DFT results

* rammelsbergite (NiAs2), (101) facet, NSP calculation: GGA-PBE surface formation energy 0.59 J/m2
* orthorhombic MnBrCl (Pmm2), bands: r2scan: r²SCAN energy width W of the d bands nearest the Fermi level 2.10 eV, largest hopping integral in the frontier d bands 0.330 eV, frontier d-level spread 1.17 eV
* Y2SbTe (P4/mmm), (110) surface: r²SCAN E_vac − EF 3.18 eV
* CuAlO2 with 10^17.5 magnesium dopant atoms per cubic centimetre, synthesized at 1100 °C with the anion share set to 0.8 and the copper share to 1: our DFT code (r2SCAN) (remark: in holes, at the solubility limit) log₁₀ of the upper limit on doping in cm⁻³ 20.67
* orthorhombic SrMg2Pd (Cmcm): r2SCAN+rVV10 net magnetic moment μ 0.00 Bohr magnetons per atom
* trigonal CaBPO5 (P3_121): r²SCAN heat of formation -2.87 eV per atom
* hole in corundum In2O3: our DFT code (PBEsol with a tuned U) self-trapping energy 0.219 eV, hopping barrier 0.309 eV, photoionization energy of the trapped carrier 1.45 eV
* tetragonal Ni2B (I4/mcm): r²SCAN cell volume per atom 8.5 Å3/atom; vs measured: volume = 8.82 Å³/atom (diffraction)
* orthorhombic CsPbZrF7 (Cmcm): r²SCAN heat of formation -3.45 eV per atom
* tetragonal NdNiSi (I4_1md): r²SCAN heat of formation -0.76 eV per atom
* zinc-doped AlSb with a dopant concentration of 10^19.76 cm⁻³, annealed at 450 °C after growth at 900 °C, an anion share of 0.8 and a hydrogen partial pressure of 10^−1 bar: VASP (PBEsol with hybrid band edges) log₁₀(p/cm⁻³) 19.74, common logarithm of the solubility per cubic centimeter 20.18, supersaturation (μ − μ_sat) -0.168 eV
* monoclinic Li6CaB8O16 (P2): r²SCAN crystal density 2.95 g/cm^3, E_coh 6.03 eV per atom
* rhombohedral BaCu (R-3m): r²SCAN cell volume per atom 35.9 Å3/atom
* InP on AlGa3Sb4 at −1% strain, cation first: GGA-PBEsol barrier strain magnitude 3.13 %
* Si: the Si(001) surface with 1 B, 2 P and 1 H added, structure ac082c: our DFT code (PBEsol) relative energy (starting structure = 0) -1.68 eV
* Sr2Pd2Al (Fdd2), (111) surface, another cut: r²SCAN surface formation energy 0.84 J/m2
* GaSb under +0.1% strain: golden rule on k·p from HSE with spin-orbit coupling, exact exchange interpolated by composition radiative recombination rate constant B 1.78 10⁻¹⁰ cm³/s
* Si, doped with 10^20.62 cm⁻³ Zn, grown at 900 °C: our DFT code (r2SCAN) (remark: in holes, at the solubility limit) log₁₀ of the upper limit on doping in cm⁻³ 15.68
* orthorhombic HoIrGa (Pnma), (112) facet: r²SCAN surface formation energy 1.48 J/m2
* LiLa2MnO6 (R-3): r2SCAN+U net magnetic moment μ 0.20 Bohr magnetons per atom
* Rb2B9C2N7 (Amm2), (100) surface, against: water: G0W0@r2SCAN, with the vacuum from r2SCAN quasiparticle ionisation energy (IE) from G_0W_0 1.90 eV, E_vac − E_CBM (G_0W_0) -0.82 eV
* rhombohedral Tb2Ni3Ir (R-3m), (10-11) facet: RPBE DFT-RPBE adsorption energy E_ads of N -0.66 eV
* hexagonal ScAl3C3 (P6_3/mmc), (10-12) facet: r²SCAN valence band maximum below the vacuum level 4.46 eV
* rhombohedral CaRh3 (R-3m), (0001) facet: PET-MAD (on structures that it relaxed, not DFT) Ea(N2(g) dissociative adsorption, MLIP//MLIP) 0.83 eV, ΔE‡(N2* dissociation, MLIP//MLIP) 1.98 eV